Simulation summary

Crystal & Symmetry & System & Theory & Remark & Result & lab value \\
\hline
trigonal Nb$_3$SnS$_8$ & P$\bar{3}$m1 & - & HSE06+D3(BJ) & - & K$_0$ 42 GPa & - \\
half-Heusler TiPtGe & F-43m & +3% biaxial strain in the (110) plane, other dimensions held & DFT-r2SCAN & - & average nearest-neighbour interatomic distance 2.612 Å; minimum first-shell distance around Pt 2.611 Å; maximum first-shell Pt–neighbour separation r$_{max}$ 2.643 Å & - \\
rhombohedral magnesium hafnate & R3c & - & SevenNet-l3i5 (machine-learned potential) & - & heat of formation -3.19 eV/atom & - \\
hexagonal TiNiGe & P$\bar{6}$2m & at the lattice parameters of TiPdGe & DFT-HSE06 & - & calculated bandgap energy 0.00 eV & - \\
rhombohedral LuBiO$_3$ & R$\bar{3}$ & - & DFT-PBEsol & without LO-TO splitting & highest-frequency Γ mode without LO–TO splitting 549 cm-1 & - \\
RbBaSrO6I & R3 & - & MACE-MPA-0 (machine-learned potential) & - & volume 19.1 Å3/atom & - \\
rhombohedral Mn$_3$Fe$_5$ & R32 & - & optB88-vdW & doubtful: it includes the strain energy of another functional's geometry & heat of formation 0.36 eV/atom & - \\
tetragonal Cd$_2$ZnSeTe$_2$ & I$\bar{4}$m2 & +1.2% [001]/[100] shear strain & PET-OMat-S+D3(BJ) (machine-learned potential) & - & wavenumber of the lowest-lying optical phonon at the Brillouin zone centre (negative if imaginary) 35.26 cm-1 & - \\
monoclinic As2Se3 & P21/c & - & HSE06+D3(BJ) & without LO-TO splitting & highest-frequency Γ mode without LO–TO splitting 293 cm-1 & - \\
trigonal Sc$_3$Sb$_2$Se & P$\bar{3}$m1 & at the lattice parameters of Y$_3$Sb$_2$Se & DFT-r2SCAN & - & average nearest-neighbour interatomic distance 3.024 Å; ⟨d⟩ from the Sc site to its 6 NNs 3.033 Å & - \\
monoclinic P$_2$Se & P2$_1$/m & - & DFT (LDA) & without LO-TO splitting & highest-frequency Γ mode without LO–TO splitting 450 cm-1 & - \\
ZrPtSSe3 & P3m1 & +1.5% biaxial strain in the (0001) plane & r2SCAN+D3(BJ) & - & strain along the (0001) plane normal -1.294 % & - \\
tetragonal B$_2$NP & P$\bar{4}$m2 & -1% strain applied along the [001] axis & DFT-PBEsol & - & volume 8.6 Å3/atom & - \\
ScRbO2 & R-3m & - & DFT (LDA) & - & volume 15.7 Å3/atom & ScRbO2 (P63/mmc): volume = 14.63 Å³/atom (diffraction) \\
Li2BeSiSe4 & I-4 & - & DFT-PBEsol & - & Debye temperature (elastic) 280.5 K & - \\
V5Ir & Cmmm & - & DFT-PBEsol & without LO-TO splitting & highest-frequency Γ mode without LO–TO splitting 335 cm-1 & - \\
monoclinic Si$_6$GeCSn$_4$ & C2 & ε$_{biax}$ = -1.2% in the (001) plane & TPSS & - & density of electronic states g(E) within roughly 0.4 eV on either side of the Fermi level 0.137 states/eV per atom & - \\
rhombohedral Nb$_2$AuC & R$\bar{3}$m & - & DFT-r2SCAN & - & volume 15.0 Å3/atom & - \\
triclinic In$_2$PbICl$_5$ & P1 & - & DFT-HSE06 & - & calculated bandgap energy 2.88 eV & - \\
tetragonal ZrTi$_2$CuN & P4/mmm & - & DFT-HSE06 & without LO-TO splitting & highest-frequency Γ mode without LO–TO splitting 684 cm-1 & - \\
rhombohedral CaNbP$_2$ & R$\bar{3}$m & - & DFT-r2SCAN & - & volume 19.4 Å3/atom & - \\
rhombohedral Ga$_7$P$_6$Sb & R3m & - & HISS & - & calculated direct band gap 0.915 eV; reciprocal of the direction-averaged inverse hole effective mass 0.227 m_e & - \\
Hf3N4 & Fd-3m & - & DFT-r2SCAN & - & relative energy E$_{rel}$ (reference: I$\bar{4}$3d structure) -64.35 meV atom⁻¹ & - \\
monoclinic ordered HgTeSe$_{0.5}$S$_{1.5}$ & Cm & - & rVV10 & doubtful: the gap is so narrow that the bands may be inverted & electron effective mass m* 0.54 m_e & - \\